compound  space group  case  method  remark  result  lab value
ferrous pseudobrookite (FeTi$_{2}$O$_{5}$)  -  -  HSE06 hybrid DFT  -  computed E$_{gap}$ 1.81 eV  -
orthorhombic HfZr$_{2}$N$_{4}$  Cmcm  -  HSE06 hybrid DFT  -  HSE06 maximum zone-center phonon frequency without the non-analytical term correction 720 cm^-1  -
tetragonal Er$_{2}$FeGa$_{8}$  P4/mmm  -  r2SCAN meta-GGA  -  formation energy per atom -0.44 eV per atom  -
β-magnesium dichloride  -  -  a hybrid's calculation of manganese's light (HSE06 ΔSCF on r2SCAN+U's structure, scaled to measurement)  -  luminescence energy of divalent manganese 1.913 eV  -
L13 Pt$_{3}$Cu  -  -  MS2  -  magnetic moment 0.00 μ_B/atom  -
cubic lanthanum monobismuthide(100) slab  Fm-3m  -  r2SCAN+rVV10  -  surface energy 0.64 J/m2  -
cubic Na$_{6}$CoF$_{8}$  Fm-3m  -  HSE06 hybrid DFT  -  mean atomic volume 13.2 Å^3/atom  -
rhombohedral Cs$_{5}$AuBi$_{2}$  R-3m  -  r2SCAN meta-GGA  -  magnetic moment 0.00 μ_B/atom  -
monoclinic RbGaSe$_{3}$  P2$_{1}$/c  -  a learned potential, on slabs that it relaxed and DFT didn't  -  average surface energy of the equilibrium crystal shape from slabs relaxed with a machine-learned potential rather than DFT 0.23 J/m2; Wulff area fraction of the main facet family from slabs relaxed with a machine-learning potential but not with DFT 47 %; flatness of the Wulff polyhedron based on surface slabs relaxed only with a machine-learned force field 1.12; elongation of the Wulff construction from slabs optimized with a machine learning interatomic potential but not with DFT 2.67; Wulff shape sphericity (MLIP-relaxed slabs, no DFT relaxation) 0.813  -
Cu2HgSnTe2S2  P1  (110) surface  r2SCAN+rVV10  may be polar  surface energy 0.47 J/m2  -
monoclinic Nd$_{4}$Cu$_{2}$O$_{7}$(201) slab  C2/m  different surface termination  r2SCAN meta-GGA  may be polar  surface energy 1.21 J/m2  -
scrutinyite-type stannic oxide  -  manganese interstitial ($\mathrm{Mn_{i}}$)  r2SCAN, against HSE06's band edges  -  distance of the deepest charge transition level from the closer band edge 1.34 eV  -
hexagonal AlZr$_{4}$N$_{3}$  P6$_{3}$/mmc  -  GGA-PBEsol  -  shear modulus of elasticity 123 GPa; modulus of elasticity 303 GPa  -
RbScHBP2O9  P-1  -  HSE06 hybrid DFT  -  computed E$_{g}$^dir 7.08 eV  -
monoclinic Y$_{2}$Zr$_{3}$Si$_{4}$(100) slab  P2$_{1}$/c  -  r2SCAN+rVV10  -  surface energy 1.70 J/m2  -
trigonal NaPd$_{2}$S$_{3}$(0001) slab  P-3m1  -  RPBE  relaxed again to a volume 9% larger than its try's  energy of oxygen adsorption with the revised Perdew–Burke–Ernzerhof (RPBE) functional 1.285 eV; OOH adsorption energy using the revised PBE functional of Hammer, Hansen and Nørskov 4.24 eV; RPBE adsorption energy of O relative to that of OOH -2.95 eV  -
CsCl-type TmIr  -  -  r2SCAN meta-GGA  -  formation energy per atom -1.05 eV per atom  -
Mg3Al2N4  C2/c  -  r2SCANh  -  computed E$_{g}$^dir 4.21 eV; calculated density 3.15 g/cc; energy above the convex hull of competing phases 96 meV atom⁻¹  Mg3Al2N4 (hexagonal): density = 3.05 g/cm³
triclinic Sm$_{2}$As$_{4}$O$_{9}$  P-1  -  r2SCAN+rVV10  -  mean atomic volume 14.9 Å^3/atom  -
rhombohedral Ni$_{2}$PdSi$_{4}$(10-14) slab  R-3m  NM calculation  r2SCAN meta-GGA  -  vacuum work function 4.81 eV  -
orthorhombic K$_{2}$CrO$_{3}$  Cmc2$_{1}$  -  r2SCAN meta-GGA  the magnetic order is undecided  magnetic moment 0.33 μ_B/atom  -
orthorhombic PtGeSe  Pca2$_{1}$  -  HSE06 hybrid DFT  -  valence band complexity factor N$_{v}$*K* from HSE06 2.6; m$_{h}$* in the lightest direction (HSE06) 0.23 m_e; m$_{h}$* in the heaviest direction (HSE06) 0.59 m_e; minimum vertical separation between the two highest valence bands near the VBM (HSE06) 0.23 eV; assured hole Fermi surface complexity factor (HSE06) 2.5; assured hole density-of-states effective mass (HSE06) 0.58 m_e  -
AgCuHgSiSe4  Pc  -  r2SCAN+rVV10  -  calculated density 6.27 g/cc; energy above the convex hull of competing phases 12 meV atom⁻¹; cohesive energy (E$_{coh}$) 3.28 eV per atom  -
Gd3Pt5  P-62m  -  r2SCAN+rVV10  -  K$_{0}$ 140 GPa  -